First-principles data

We ran DFT (PBEsol) on a neutral Ni vacancy in Ni4CuIn (space group F-43m) (24-atom cell, from the pure elements) (remark: doubtful) and found that its E_form is 0.96 eV.
We ran DFT (PBEsol) on a (100) slab of SrPt2CuGa (space group I-4m2, No. 119) (6.3 Å film) (remark: doubtful) and found that its electronic DOS in a window of about ±0.2 eV centered on the Fermi energy is 0.390 states/eV per atom.
Experimentally, LaIr2Ge2 (P4/nmm) has a band gap of 0 eV (a metal, no gap). We ran hybrid DFT (HSE06) on LaIr2Ge2 (space group P4/nmm) and found that its theoretical electronic band gap is 0.00 eV.
We ran SevenNet-0 (machine-learned potential) on a neutral Ge-on-Sn antisite in AgSn2GeAs4 (space group I-42m) (32-atom cell, from the pure elements) and found that its E_form is 0.09 eV.
When Hf substituting for Nb in LaNbO4 (space group I41/a) (12.5% Hf) is calculated with DFT (PBEsol), the net magnetic moment of the simulation cell (spin only) is 0.990 μB and the largest single-site spin moment (m_max) is 0.096 μB.
When B4P2AsSb (space group P-4m2, No. 115) is calculated with HISS, the theoretical widest DOS gap near the Fermi level EF is 1.675 eV and the theoretical energy gap between occupied and unoccupied states is 1.675 eV.
When a (100) slab of Y2Pd2In (space group P4/mbm, No. 127) (7.7 Å film) is calculated with hybrid DFT (HSE06) (remark: doubtful: it includes the strain energy of another functional's geometry), the surface energy σ is 1.36 J m-2.
When Cs4ZnCd3As4 (space group I-42m, No. 121) is calculated with PET-OMAD-S (machine-learned potential), the E_f is -0.42 eV per atom.
We ran DFT (PBEsol) on a neutral Ga-on-As antisite (site 6 of 6) in GaAl6As6Sb (space group R3m) (42-atom cell) (remark: doubtful: the moment doesn't fit the electron count, so bands are partly filled on this k-mesh) and found that its net magnetic moment of the simulation cell (spin only) is 1.111 μB and its largest single-site spin moment (m_max) is 0.166 μB.
When Y3Au4Si4 (space group Immm) is calculated with DFT (r2SCAN), the electronic DOS in a window of about ±0.4 eV centered on the Fermi energy is 0.329 states/eV per atom.
When InGaAs2 (space group Pmm2, No. 25) is calculated with DFT (r2SCAN), the cell parameter a is 4.156 Å, the lattice constant b is 12.55 Å and the lattice parameter c is 5.866 Å.
When a neutral interstitial lithium atom in RbNaIrF6 (space group P312, No. 149) (27-atom cell) is calculated with DFT (LDA), the net magnetic moment of the simulation cell (spin only) is 2 μB and the largest single-site spin moment (m_max) is 0.462 μB.
When a (11-20) slab of BaCaS2 (space group P6_3/mmc, No. 194) (10.4 Å film) is calculated with hybrid DFT (HSE06), the surface energy σ is 0.68 J m-2.
When the (11-20) surface of NiAgCu5 (space group R3m) (5.2 Å film) is calculated with DFT (PBEsol), the electronic DOS in a window of about ±0.2 eV centered on the Fermi energy is 0.586 states/eV per atom, the spin polarization ratio near the Fermi energy is -33.50 % and the largest single-site spin moment (m_max) is 0.417 μB.
We ran DFT (r2SCAN) on Ru substituting for P in Ag3PSe4 (space group Pmn21) (1 in 4) and found that its cell parameter a is 8.009 Å, its lattice constant b is 7.315 Å, its lattice parameter c is 6.697 Å, its avg. dopant–NN distance (4 neighbors) is 2.320 Å and its relative change in volume per atom is 0.613 %.
When Sr4Cu3Pd (space group Pm) is calculated with DFT (LDA) (remark: doubtful: it includes the strain energy of another functional's geometry), the mixing enthalpy with respect to R-3m SrCu and R-3m SrPd is -36.98 meV per atom.
When the (010) surface of Ba3Ge4 (space group Immm) (10.0 Å film) is calculated with optB88-vdW, the electronic DOS in a window of about ±0.2 eV centered on the Fermi energy is 0.508 states/eV per atom.
When a neutral barium monovacancy (site 1 of 2) in Ba3Ti2MoO9 (space group P-3m1, No. 164) (30-atom cell, from the pure elements) is calculated with r2SCAN+rVV10, the E_form is 5.38 eV.
When a neutral As vacancy in Y6SiAs2Se3 (space group C2/m) (36-atom cell, from the pure elements) is calculated with PET-OMAD-S (machine-learned potential), the E_form is 3.92 eV.
When a neutral gallium monovacancy in FeCoGaSi (space group F-43m, No. 216) (32-atom cell) is calculated with DFT (r2SCAN), the electronic DOS in a window of about ±0.4 eV centered on the Fermi energy is 0.279 states/eV per atom.
When KBa4Bi3O (space group I4/mcm, No. 140) is calculated with hybrid DFT (HSE06), the theoretical widest DOS gap near the Fermi level EF is 1.218 eV and the theoretical energy gap between occupied and unoccupied states is 1.218 eV.
We ran DFT (r2SCAN) on the (11-20) surface of Sc2SeS (space group R3m) (9.1 Å film) and found that its surface energy σ is 1.17 J m-2.
When a bismuth-for-silicon substitution in Ba3SiO5 (space group P-43m, No. 215) (1 in 4) is calculated with DFT (LDA) (remark: doubtful: it includes the strain energy of another functional's geometry), the ΔE_sub is 7.95 eV.
When CsRbBr2F2 (space group I4mm, No. 107) is calculated with HISS, the theoretical electronic band gap is 4.47 eV.
We ran rev-vdW-DF2 on a neutral platinum-on-vanadium antisite in Hf2V3Pt (space group R-3m, No. 166) (24-atom cell) and found that its electronic DOS in a window of about ±0.4 eV centered on the Fermi energy is 0.935 states/eV per atom.
When a (100) slab of IrCoNi2Al4 (space group I4mm, No. 107) (10.0 Å film) is calculated with DFT (r2SCAN), the work function φ is 4.96 eV.
When an antimony-for-arsenic substitution (8-fold site) in Ca6As3O2 (space group Fmmm, No. 69) (1 in 9) is calculated with DFT (PBEsol), the electronic DOS in a window of about ±0.4 eV centered on the Fermi energy is 0.498 states/eV per atom.
Experiment gives undoped ScNbO4 (monoclinic wolframite-type, P2/c) a band gap of 4.8 eV (powder, UV-vis diffuse reflectance). When Bi substituting for Nb in wolframite-type ScNbO4 (space group P2/c) (1 in 4) is calculated with hybrid DFT (HSE06), the theoretical widest DOS gap near the Fermi level EF is 4.007 eV and the theoretical energy gap between occupied and unoccupied states is 4.007 eV.
When a phosphorus-for-selenium substitution (6-fold site) in Ba3MgY3Se8 (space group R-3m, No. 166) (1 in 16) is calculated with OFR2 (remark: doubtful: it includes the strain energy of another functional's geometry), the ΔE_sub is 0.78 eV.
We ran BLYP on a neutral I interstitial in Sc7NiI12 (space group R-3) (40-atom cell) and found that its net magnetic moment of the simulation cell (spin only) is 1 μB and its largest single-site spin moment (m_max) is 0.434 μB.
When a (11-20) slab of MnPtGe (space group P-6m2, No. 187) (8.5 Å film) is calculated with DFT (r2SCAN), the net spin moment is 1.41 μ_B/atom.
We ran optB86b-vdW on Nb6MoMn (space group Cmmm, No. 65) and found that its theoretical electronic band gap is 0.00 eV.